DFT results

DFT (PBEsol) run on umangite (Cu3Se2), shear strain of +4.5% between the [001] and [110] directions finished: average distance from each atom to its closest neighbor = 2.409 Å, distance from selenium to the closest atom in its first coordination shell = 2.384 Å, longest Se bond length in the first coordination shell = 2.524 Å
DFT (PBE) run on HfZrSi3 (Cc), -3.6% biaxial strain in (001), no Poisson relaxation finished: density of states within about 0.2 eV of the Fermi energy = 0.463 states/eV per atom, strain energy Es = 41.39 meV atom⁻¹, average in-plane stress (σxx + σyy)/2 (tensile > 0) = -12.30 GPa
DFT (PBEsol) run on LiZn3SbO6 (R-3c) finished: lattice parameter a = 9.133 Å, c = 10.61 Å, D_calc = 5.468 g/cc, average distance from each atom to its closest neighbor = 1.979 Å
DFT (PBE) run on 3C-SiC (F-43m), -3% biaxial strain in the (111) plane finished: hole eff. mass (directional harmonic avg.) = 0.522 m₀, strain energy Es = 36.83 meV atom⁻¹, average in-plane stress (σxx + σyy)/2 (tensile > 0) = -19.57 GPa [observed: unstrained SiC (3C, F-43m): hole mass 0.45 m_e]
DFT (PBE) run on ordered Hf0.5Zr0.5GeO4 (I-4), +1% [110] uniaxial strain finished: strain energy Es = 0.802 meV atom⁻¹, σ (uniaxial, tension positive) = 2.582 GPa
GFN1-xTB (tight binding) run on ordered Si0.5Ge0.5 (P-3m1), -3% [0001] uniaxial strain (remark: without LO-TO splitting) finished: highest Γ-point phonon frequency = 418 cm⁻¹ [observed: Si0.5Ge0.5 (diamond-type random alloy, Fd-3m): highest zone-centre phonon 490 cm⁻¹ (film, 300 K, Raman scattering)]
DFT (PBE) run on Mo2CrN3 (R32) (remark: doubtful: it includes the strain energy of another functional's geometry) finished: formation energy from the elements = -0.41 eV per atom
DFT (PBEsol) run on La2AlNiO6 (P4/mmm) finished: cell volume per atom = 10.8 Å3/atom
GFN1-xTB (tight binding) run on ordered Sn0.125Si0.375Ge0.5 (Amm2) finished: cell volume per atom = 24.1 Å3/atom
DFT-LDA run on Hf2Ti7 (Amm2), +3% [100] uniaxial strain, lateral dimensions fixed finished: density of states within about 0.2 eV of the Fermi energy = 0.976 states/eV per atom, strain energy Es = 10.03 meV atom⁻¹, σ (uniaxial, tension positive) = 7.088 GPa
PET-OMat-S (machine-learned potential) run on Ta2Zr3CN4 (Amm2) finished: modulus of rigidity (Hill average) = 131.9 GPa, Young's modulus E in the Hill approximation = 336.3 GPa, isotropic Poisson ratio (VRH) = 0.274, longitudinal sound speed in the polycrystalline material = 6.591 km/s, transverse sound velocity vt of the polycrystalline aggregate = 3.675 km/s, θD from elastic constants = 532.7 K
HSE06@PBE run on AlYO3 (P3m1), under 2 GPa pressure finished: calculated direct gap Eg,dir = 4.949 eV
HSE06@PBE run on ordered Sn0.5Si2.5N4 (Pm) finished: calculated direct gap Eg,dir = 4.690 eV
DFT (PBE) run on BaSr2Ti3O9 (Cmmm) finished: formation energy from the elements = -3.13 eV per atom
PET-MAD-S 1.6 (machine-learned potential) run on C15 SrAl2 finished: lowest zone-center optical phonon frequency (negative if imaginary) = 136.3 cm⁻¹
rigid-ion Morse (force field) run on Al2O3 (R3m), biaxially strained by -3% in the (0001) plane (remark: without LO-TO splitting) finished: highest Γ-point phonon frequency = 903 cm⁻¹ [observed: unstrained Al2O3 (corundum, R-3c): highest zone-centre phonon 751 cm⁻¹ (ceramic, Raman backscattering)]
SCAN run on CuSn3O4 (P4mm), biaxially strained by +1% in the (001) plane finished: density of states within about 0.2 eV of the Fermi energy = 0.203 states/eV per atom
WC run on CoBr2, two-dimensional crystal finished: magnetic moment per atom = 0.98 μ_B/atom
MEAM (force field) run on MnFe3Ni12 (P4/mmm) finished: c44 = 105.0 GPa, isotropic Poisson ratio (VRH) = 0.292, longitudinal sound speed in the polycrystalline material = 5.925 km/s, transverse sound velocity vt of the polycrystalline aggregate = 3.209 km/s, θD from elastic constants = 475.9 K
DFT (PBEsol) run on Li5TaO5 (C2/m), +1.6% [100] uniaxial strain finished: cell volume per atom = 10.0 Å3/atom
WC run on PtIrSi2 (Pmn21), biaxially strained by +2% in the (001) plane finished: density of states within about 0.2 eV of the Fermi energy = 0.137 states/eV per atom
DFT (PBE) run on ordered Hf0.5Ti0.5GeSi (C2), biaxially strained by +2.4% in the (001) plane finished: density of states within about 0.2 eV of the Fermi energy = 0.345 states/eV per atom
GW (G0W0 from PBE) run on Ga2PAs (P3m1) finished: calculated direct gap Eg,dir = 1.397 eV [observed: GaP0.5As0.5 (alloy, F-43m): smallest direct gap 2.04 eV (polycrystal, 1e+17 carriers per cm³, 300 K, electroreflectance)]
DFT-LDA run on RbVCrO6 (Imma), at 2 GPa finished: longest O bond length in the first coordination shell = 1.822 Å, volumetric change = -1.398 %
PET-OMAD-S (machine-learned potential) run on LaNi2Si3 (P6/mmm), biaxially strained by +0.8% in the (0001) plane finished: strain energy Es = 1.403 meV atom⁻¹, average in-plane stress (σxx + σyy)/2 (tensile > 0) = 1.885 GPa
PET-OMAD-S (machine-learned potential) run on Cd2ZnN2 (I4/mmm), +1.5% uniaxial strain along [110] finished: strain energy Es = 0.826 meV atom⁻¹, σ (uniaxial, tension positive) = 1.179 GPa
DFT-LDA run on InGaNSb (P3m1), under 1.5 GPa pressure finished: cell volume per atom = 20.6 Å3/atom
r2SCAN meta-GGA run on Ga3AlAs3P (Amm2) finished: electron effective mass = 0.10 m₀
DFT (PBEsol) run on ordered Mg0.5Cd0.5Se0.25Te0.75 (Fmm2), +2.4% biaxial strain in (001), no Poisson relaxation (remark: doubtful) finished: total (electronic + ionic) dielectric constant = 10.1
CHGNet 0.3.0 (machine-learned potential) run on HfZrTiSiO8 (I-4m2), biaxially strained by -0.8% in the (001) plane finished: strain energy Es = 1.491 meV atom⁻¹, average in-plane stress (σxx + σyy)/2 (tensile > 0) = -2.588 GPa
DFT (PBE) run on ordered Ba0.5Sr0.5ZrO3 (P4/mmm) finished: electron effective mass = 0.49 m₀
DFT (PBEsol) run on OsAl2 (I4/mmm), +1.6% biaxial strain in the (001) plane, other dimensions held (remark: without LO-TO splitting) finished: highest Γ-point phonon frequency = 453 cm⁻¹